formula & space group & case & functional & remark & result & experiment \\
\hline
SnIn6Te10 & R-3m & on the lattice of SnSb6Te10 & r2SCAN+D3(BJ) & - & electronic density of states near the Fermi level (within about 0.4 eV) 0.348 states/eV per atom & - \\
lithium silver indium selenide (LiAgIn$_{2}$Se$_{4}$) & I$\bar{4}$, #82 & under biaxial strain of +2% in the (100) plane & DFT (LDA) & - & hole conductivity effective mass (directional harmonic mean) 0.248 m_0 & - \\
neodymium copper oxide (Nd$_{2}$CuO$_{4}$) & I4/mmm, #139 & pressure: 6 GPa & PBEsol+SOC & - & net spin moment 0.8 μ_B/atom & - \\
intermetallic TaPt$_{6}$Ga & P4/mmm, #123 & - & DFT (PBEsol) & - & electronic density of states near the Fermi level (within about 0.4 eV) 0.321 states/eV per atom & - \\
intermetallic InBi & P$\bar{6}$m2, #187 & - & DFT (LDA) & - & Fermi velocity averaged over the Fermi surface 9.349 10⁵ m/s & - \\
intermetallic Mg$_{3}$TiRh$_{4}$ & P4/mmm, #123 & +1.2% axial strain in the [001] direction & DFT (r2SCAN) & - & cell volume per atom 15 Å^3/atom & - \\
Bi$_{2}$Si$_{3}$O$_{9}$ & P6$_{3}$/m, #176 & - & SCAN & - & electron effective mass 0.85 m_0 & - \\
NaBaLaBr6 & P3 & - & B3LYP & - & cell volume per atom 33 Å^3/atom & - \\
titanium zirconium vanadium selenide (TiZrV$_{2}$Se$_{8}$) & P2/m, #10 & pressure: 1 GPa & r2SCAN+D3(BJ) & - & net spin moment 0.2 μ_B/atom & - \\
CdSnSTe & R3m, #160 & - & DFT (r2SCAN) & doubtful: it includes the strain energy of another functional's geometry & ΔH$_{f}$ -0.4 eV per atom & - \\
intermetallic Ag$_{5}$Au$_{2}$ & I4/mmm, #139 & - & r2SCAN+SOC & - & cell volume per atom 17 Å^3/atom & - \\
zirconium indium germanide (Zr$_{2}$InGe) & P4/mmm, #123 & - & PET-OMat-S (machine-learned potential) & without LO-TO splitting & top zone-centre optical mode 220 1/cm & - \\
intermetallic Rh$_{4}$CuAl$_{3}$ & Pmmm, #47 & pressure: 1.5 GPa & DFT (LDA) & - & electronic density of states near the Fermi level (within about 0.2 eV) 0.419 states/eV per atom & - \\
Zn3GeO4 & P1 & - & hybrid DFT (HSE06) & - & theoretical band gap E$_{g}$ 3.1 eV & - \\
InGa$_{2}$TeSe$_{2}$ & - & two-dimensional crystal, uniaxial ΔL/L$_{0}$ = +2% along the in-plane direction orthogonal to a shortest lattice vector & DFT (r2SCAN) & - & length of lattice vector a 3.936 angstrom; b-axis lattice constant 20.98 angstrom; average nearest-neighbor distance 2.545 angstrom; thickness excluding van der Waals radii 5.281 angstrom; shortest center-to-vertex distance in the Te coordination polyhedron 2.639 angstrom; longest Te–X distance (X = first-shell neighbor) 2.807 angstrom & - \\
lanthanum iron scandium selenide (La$_{2}$FeScSe$_{6}$) & Fm$\bar{3}$m, #225 & pressure: 3 GPa & AM05 & - & net spin moment 0.1 μ_B/atom & - \\
intermetallic V$_{4}$Al$_{23}$ & P6$_{3}$/mmc, #194 & - & SevenNet-0 (machine-learned potential) & - & ΔH$_{f}$ -0.2 eV per atom & - \\
L12-ordered AgCu$_{3}$ & - & in the unit cell of PdCu$_{3}$ & optB86b-vdW & doubtful: the k-mesh, or the interpolation on it, may be too coarse & electronic density of states near the Fermi level (within about 0.2 eV) 0.328 states/eV per atom; Fermi velocity averaged over the Fermi surface 8.974 10⁵ m/s & - \\
intermetallic Mg$_{4}$Zr$_{4}$NiPd$_{7}$ & Cm, #8 & - & hybrid DFT (HSE06) & - & theoretical band gap E$_{g}$ 0.0 eV & - \\
calcium iridium oxide (Ca$_{2}$IrO$_{4}$) & I4/mmm, #139 & - & RPA@r2SCAN & - & ΔH$_{f}$ -2.1 eV per atom & - \\
SrPbCo4C4 & I422 & - & DFT (PBEsol) & - & cell volume per atom 15 Å^3/atom & - \\
intermetallic Sc$_{2}$Au$_{2}$Cd$_{3}$ & R$\bar{3}$m, #166 & - & MS-B86bl & - & theoretical band gap E$_{g}$ 0.0 eV & - \\
CoNi4Pd3 & Cmmm & - & hybrid DFT (HSE06) & - & theoretical band gap E$_{g}$ 0.0 eV & - \\
monoclinic benzene (C$_{6}$H$_{6}$) & P2$_{1}$/c, #14 & pressure: 4 GPa & r2SCAN+D3(BJ) & - & cell volume per atom 7 Å^3/atom & C6H6 (P21/c) at ambient pressure: volume = 8.37 Å³/atom (120 K, diffraction) \\